{"formula": "YCuGe", "sg": "P63/mmc", "xc": "r2SCAN meta-GGA", "volume [Å³ per atom]": 19}
{"formula": "Ba2AgO3", "sg": "Immm", "xc": "r2SCAN meta-GGA", "volume [Å³ per atom]": 18}
{"formula": "Sn2CdY", "sg": "P4/mmm", "xc": "DFT (PBE)", "volume [Å³ per atom]": 25}
{"formula": "Mn3SeS2", "sg": "Imm2", "xc": "HSE06+D3", "volume [Å³ per atom]": 22}
{"formula": "Ba2P7Br", "sg": "P2_1/m", "xc": "r²SCAN+rVV10", "volume [Å³ per atom]": 26}
{"formula": "ordered Y2Ga0.5Al0.5Si3", "sg": "P-6m2", "xc": "r2SCAN meta-GGA", "volume [Å³ per atom]": 20}
{"formula": "GaPdLiGe", "sg": "Pbam", "xc": "r2SCAN meta-GGA", "volume [Å³ per atom]": 16}
{"formula": "VLiCs2S4", "sg": "Fddd", "xc": "r2SCAN meta-GGA", "volume [Å³ per atom]": 31, "experiment": "volume = 29.98 Å³/atom (diffraction)"}
{"formula": "gallium(III) oxide", "sg": "Cc", "xc": "r2SCAN meta-GGA", "volume [Å³ per atom]": 14, "experiment": "Ga2O3 (C2/m): volume = 10.44 Å³/atom (273 K, diffraction)"}
{"formula": "GeSb2Se4", "sg": "R-3m", "xc": "r²SCAN+rVV10", "volume [Å³ per atom]": 26}
{"formula": "TiGeO4", "sg": "P2/c", "xc": "r2SCAN meta-GGA", "volume [Å³ per atom]": 10}
{"formula": "MgSb2", "sg": "P-3m1", "xc": "r2SCAN meta-GGA", "volume [Å³ per atom]": 27}
{"formula": "MgB8O6", "sg": "C2/m", "xc": "r2SCAN meta-GGA", "volume [Å³ per atom]": 9}
{"formula": "Hg2SrLi", "sg": "Fm-3m", "xc": "r2SCAN meta-GGA", "volume [Å³ per atom]": 26}
{"formula": "Sc2CaI6", "sg": "P312", "xc": "r²SCAN+rVV10", "volume [Å³ per atom]": 37}
{"formula": "BaVO6P", "sg": "C2", "xc": "r2SCAN meta-GGA", "volume [Å³ per atom]": 14, "experiment": "BaVO6P (P21/c): volume = 13.70 Å³/atom (diffraction)"}
{"formula": "SnMgK2Se4", "sg": "I-42m", "xc": "r²SCAN+rVV10", "volume [Å³ per atom]": 28}
{"formula": "KCu4S3", "sg": "P4/mmm", "xc": "r²SCAN+rVV10", "volume [Å³ per atom]": 17}
{"formula": "HgHSO4", "sg": "P21/c", "xc": "HSE06+D3", "volume [Å³ per atom]": 14}
{"formula": "TiCuKS3", "sg": "C2/m", "xc": "r2SCAN meta-GGA", "volume [Å³ per atom]": 22}
{"formula": "NaVSb2", "sg": "P-6m2", "xc": "r²SCAN+rVV10", "volume [Å³ per atom]": 24}
{"formula": "WNaO3", "sg": "Pm-3m", "xc": "DFT (PBEsol)", "volume [Å³ per atom]": 12, "experiment": "volume = 11.50 Å³/atom (diffraction)"}
{"formula": "PdHg2Rb2Br8", "sg": "C2/m", "xc": "r²SCAN+rVV10", "volume [Å³ per atom]": 31, "experiment": "volume = 31.24 Å³/atom (diffraction)"}
{"formula": "CdSr2Sb2", "sg": "Cmc2_1", "xc": "HSE06 hybrid DFT", "volume [Å³ per atom]": 34}
{"formula": "TaCsS3", "sg": "P6_3mc", "xc": "r2SCAN meta-GGA", "volume [Å³ per atom]": 29}
{"formula": "cubic titanium(IV) sulfide", "sg": "Fd-3m", "xc": "r2SCAN meta-GGA", "volume [Å³ per atom]": 20, "experiment": "TiS2 (C2/m): volume = 39.12 Å³/atom (diffraction)"}
{"formula": "Ga2AgLi", "sg": "Fm-3m", "xc": "r2SCAN meta-GGA", "volume [Å³ per atom]": 16}
{"formula": "Pt2BaRa3", "sg": "P-4m2", "xc": "r2SCAN meta-GGA", "volume [Å³ per atom]": 40}
{"formula": "HgPtBa3", "sg": "I4mm", "xc": "r2SCAN meta-GGA", "volume [Å³ per atom]": 38}
{"formula": "AuPtTh", "sg": "Cmcm", "xc": "r2SCAN meta-GGA", "volume [Å³ per atom]": 22}
{"formula": "AgMoLi2B4", "sg": "P-6m2", "xc": "r2SCAN meta-GGA", "volume [Å³ per atom]": 11}
{"formula": "Ga2ErCa3", "sg": "Pmn2_1", "xc": "r2SCAN meta-GGA", "volume [Å³ per atom]": 28}